Li3Bi (P63/mmc) by r²SCAN (remark: doubtful: the average over energy may be far from the value at the Fermi level itself, and can even change the other way) -> D(E) averaged from about 0.2 eV below to about 0.2 eV above EF 0.125 states/eV per atom
wurtzite SiGe (P63mc) by GFN1-xTB (tight binding) -> bulk elastic modulus 76 GPa
Cd1 Sb2 Ti1 (P3m1, trigonal) by MACE-MPA-0 (machine-learned potential) (remark: doubtful: it relaxed to a cell whose proportions differ from the given one's by over 8%) -> stiffness matrix element C11 44.94 GPa, stiffness matrix element C12 38.19 GPa, stiffness matrix element C13 31.08 GPa, stiffness matrix element C33 113.8 GPa, stiffness matrix element C44 -0.61 GPa
Ir1 Ni2 Pt1 Si4 (Pm, monoclinic) by SevenNet-l3i5 (machine-learned potential) -> volume 13.7 Å³/atom
Li7 O6 Ta1 (R3, rhombohedral), (0001) biaxial strain, ε = +0.5% by HSE06@PBE -> calculated bandgap energy 6.29 eV
tungsten monocarbide (P6₃/mmc, hexagonal) by MS2 -> volume 10.4 Å³/atom [measured: WC (P-6m2): volume 10.38 Å³/atom (300 K, diffraction)]
Fe1 H2 Hf1 (Cmmm, orthorhombic) by rSCAN (remark: doubtful) -> D(E) averaged from about 0.2 eV below to about 0.2 eV above EF 0.526 states/eV per atom
Br3 Cl3 Cs2 Ti1 (R3m, rhombohedral) by PBEsol -> calculated direct gap Eg,dir 1.726 eV
ordered GaSe₀.₅S₀.₅ (P3m1, trigonal) by PBE0@PBE -> calculated bandgap energy 2.45 eV
O6 Pb2 Ta1 Ti1 (P4/mmm, tetragonal), uniaxial [110] strain of +1.6% by PBE -> volume 13.2 Å³/atom
ordered Hg₀.₅Cd₀.₅ (R3̄m, rhombohedral) by MACE-MPA-0 (machine-learned potential) -> volume 24.8 Å³/atom
LuNiP (F-43m) by PET-OMat-S+D3(BJ) (machine-learned potential) -> G_Hill 74.25 GPa, E_VRH 189.1 GPa, stiffness matrix element C11 256.1 GPa, stiffness matrix element C12 80.81 GPa, stiffness matrix element C44 66.44 GPa, Poisson's ratio (Voigt–Reuss–Hill average) 0.274
Mo2 Re2 S5 Se3 (Cm, monoclinic), +3.6% biaxial (100) strain at constant perpendicular cell length by PBE+D3(BJ) -> mean nearest-neighbour (NN) spacing 2.434 Å, minimum first-shell distance around Se 2.518 Å, d_max from Se to its first coordination shell 2.558 Å
silver metasilicate (Cmcm, orthorhombic) by PBEsol -> electron effective mass m* 0.64 m_e
potassium hexahydridoplatinate(IV) (Fm3̄m, cubic) by PBEsol -> calculated direct gap Eg,dir 3.957 eV
Ba2 La1 O6 Ta1 (R3̄, rhombohedral), (0001) biaxial strain, ε = +3% by PBEsol -> volume 16.5 Å³/atom